DFT results

At the r2SCAN level, Mo substituting for Gd in hexagonal Gd2O3 [P-3m1] (1 in 12) shows a net magnetic moment of the simulation cell (spin only) of 80 μ_B and a largest on-site spin moment of 6.765 μ_B.
At the LDA level, TiPo [P63/mmc] shows a volume of 22 Å3/atom. As measured, it has a volume of 22.66 Å³/atom (diffraction).
At the HSE06 level, the (11-20) surface plane of B4PAs2Sb [No. 160] (slab thickness = 8.5 Å) (remark: doubtful: it includes the strain energy of another functional's geometry) shows an E_surf of 1.4 J m⁻².
According to PBEsol, the (100) surface plane of YAg2GaAl [No. 129] (slab thickness = 8.3 Å) has an E_surf of 1.3 J m⁻².
According to PET-OMat-S (machine-learned potential), the (110) surface of ScNiSn [F-43m] (8.6 Å film) has an E_surf of 1.2 J m⁻².
At the HSE06 level, a (10-10)-oriented film of Zr6AlAs2 (~13 Å thick, indexed on the ordered crystal's axes) shows a calculated bandgap energy of 0.0 eV.
According to PBEsol+DMFT, TaNbCo3Al3 [No. 99] has a max. long-lived d moment (PM state) of 0.350 μ_B and a largest instantaneous d-electron local moment of 1.743 μ_B.
At the PBEsol level, a W atom occupying a Nb lattice site (W_Nb) (site 1 of 2) in ordered Hf0.5Zr0.5NbN2 [No. 156] (1 of 8 replaced) shows a DOS within ~0.4 eV of E_F of 0.276 states/eV per atom.
According to r2SCAN+D3(BJ), ordered WSe1.5Te0.5 [No. 6] has a length of lattice vector a of 6.072 angstrom, a lattice parameter b of 3.330 angstrom, a cell parameter along the c axis of 6.724 angstrom, a density of 8.942 g/cm3, a mean nearest-neighbor separation of 2.572 angstrom and a β angle of the conventional unit cell of 90.10 deg.
At the PBEsol level, the (101) surface plane of scheelite strontium tungstate (slab thickness = 14.8 Å) shows an E_surf of 0.6 J m⁻².
According to HISS, the (110) surface plane of Ba3LaAg4 [No. 123] (slab thickness = 13.9 Å) has a DOS within ~0.2 eV of E_F of 0.823 states/eV per atom.
According to r2SCAN, the (100) surface plane of IrNi4 [No. 87] (slab thickness = 8.4 Å) has a magnetic moment per atom of 0.8 Bohr magnetons per atom.
At the LDA level, a Nb atom occupying a Sr lattice site (Nb_Sr) in SrCu2O2 [No. 141] (1 of 6 replaced) shows a calculated widest band gap in the vicinity of the Fermi level of 0.217 eV and a calculated energy separation between the highest filled and lowest empty states of 0.000 eV. In the lab, undoped SrCu2O2 (tetragonal, I41/amd) shows an optical gap of 3.3 eV (direct, approximate).
At the PBEsol level, a Cd atom occupying a Mg lattice site (Cd_Mg) in MgLaNi2As2 [No. 12] (1 of 4 replaced) shows a substitution energy E_sub of 1.3 eV.
According to r2SCAN+SOC, Zr substituting for Hf (site 3 of 3) in Hf3Ti3C2N4 [P3m1] (1 in 12) has a DOS within ~0.4 eV of E_F of 0.313 states/eV per atom.
At the r2SCAN level, a Bi atom occupying a Hf lattice site (Bi_Hf) (next to 6 Se) in a sheet of ordered Hf0.6Zr0.4S0.8Se1.2 (1 of 6 replaced) shows a WF of 6.3 eV.
At the rev-vdW-DF2 level, neutral antisite Ga on the Si sublattice (Ga_Si) in Pt2GaSi [No. 11] (32-atom simulation cell, with respect to the elemental phases) (remark: doubtful: it includes the strain energy of another functional's geometry) shows an energy of formation of 0.3 eV.
According to PBEsol, PdAuBi4 [No. 14] has a volume of 26 Å3/atom.
According to DD-PBE0, a Sb atom occupying a S lattice site (Sb_S) (site 3 of 3) in wurtzite-stannite Cu2HgSiS4 (1 of 16 replaced) has a calculated widest band gap in the vicinity of the Fermi level of 0.732 eV, a calculated energy separation between the highest filled and lowest empty states of 0.732 eV, a net magnetic moment of the simulation cell (spin only) of 1 μ_B and a largest on-site spin moment of 0.201 μ_B.
According to HSE06, a Li atom occupying an Au lattice site (Li_Au) in Y4AuCu2Zn [No. 166] (1 of 4 replaced) has a DOS within ~0.4 eV of E_F of 0.566 states/eV per atom.
At the PBEsol level, a neutral Zn interstitial in Sr4Zn [I4/mmm] (25-atom cell) shows a DOS within ~0.4 eV of E_F of 1.074 states/eV per atom.
At the PBEsol level, the (11-20) surface plane of ordered Cd0.75Zn0.25S0.75Te0.25 [No. 160] (slab thickness = 8.3 Å) shows an E_surf of 0.6 J m⁻².
At the PET-MAD-S 1.6 (machine-learned potential) level, a neutral Au-on-In antisite in AuAgIn4 [P4/mmm] (24-atom cell, from the pure elements) shows an energy of formation of 0.2 eV.
According to PBEsol, Cu3FeS4 [No. 121] has a DOS within ~0.4 eV of E_F of 0.619 states/eV per atom, a degree of spin polarisation around E_F of 16.54 % and a largest on-site spin moment of 2.353 μ_B.
At the HSE06 level, a Fe atom occupying an Al lattice site (Fe_Al) in copper aluminate (CuAl2O4) [No. 141] (1 of 8 replaced) shows a net magnetic moment of the simulation cell (spin only) of 5 μ_B, a largest on-site spin moment of 1.033 μ_B and a DOS within ~0.4 eV of E_F of 0.001 states/eV per atom.
According to SevenNet-l3i5 (machine-learned potential), TiWP2 [No. 164] has a bulk modulus K of 166 GPa.
At the HSE06 level, the neutral Zn vacancy (V_Zn) in ordered ZnSnP1.5Sb0.5 [No. 5] (periodic cell with 32 atoms) shows a calculated widest band gap in the vicinity of the Fermi level of 0.580 eV and a calculated energy separation between the highest filled and lowest empty states of 0.580 eV.
At the LDA level, the (110) surface plane of TaFe [No. 221] (slab thickness = 6.4 Å) shows a magnetic moment per atom of 0.0 Bohr magnetons per atom.
According to optPBE-vdW, the (11-20) surface of Zr2TiVN4 [R3m] (4.6 Å film) has a WF of 3.5 eV.
According to r2SCAN+D3(BJ), the (11-20) surface plane of MgScCu2Ga2 [No. 164] (slab thickness = 10.6 Å) has a DOS within ~0.2 eV of E_F of 0.458 states/eV per atom.
At the SCAN level, Ti substituting for Pt in fluorite-type PtAl2 [Fm-3m] (1 in 8) shows a DOS within ~0.4 eV of E_F of 0.464 states/eV per atom.
According to MACE-MPA-0 (machine-learned potential), CoNi3Cu10 [No. 5] has a G_H of 56.41 GPa, a VRH Young's modulus of 149.7 GPa, a highest Γ-point phonon frequency of the simulation cell of 249.2 cm⁻¹, a ΔH_mix relative to Co2Cu5 (Immm) and Ni2Cu5 (Immm) of 5.281 meV per atom, a Hill-averaged Poisson ratio of 0.327 and a speed of sound (longitudinal, polycrystalline) of 4.982 km/s.